DFT results

tetragonal Nb8Mn (I4/mmm)
functional: SevenNet-0 (machine-learned potential)
elastic constant C44: 22.19 GPa
Poisson's ratio (Hill average): 0.439
longitudinal speed of sound in a polycrystal: 4.968 km/s
transverse speed of sound in a polycrystal: 1.639 km/s
elastic Debye temperature: 213.7 K

rhombohedral BiGaF6 (R-3), under biaxial strain of +1% in the (11-20) plane, other dimensions fixed
functional: PET-OMAD-S (machine-learned potential)
remark: without LO-TO splitting
highest zone-center phonon: 576 cm⁻¹

NaCl-type rubidium iodide
functional: HSE06 hybrid DFT
calculated band gap: 4.93 eV
lab value: band gap = 6.1 eV (rocksalt)

rhombohedral Nb2AlC (R-3m), -1.5% equibiaxial strain in (0001)
functional: rMS-RPBEl
density of states within about 0.2 eV of the Fermi level: 0.612 states/eV per atom
mean Fermi velocity: 3.900 10⁵ m/s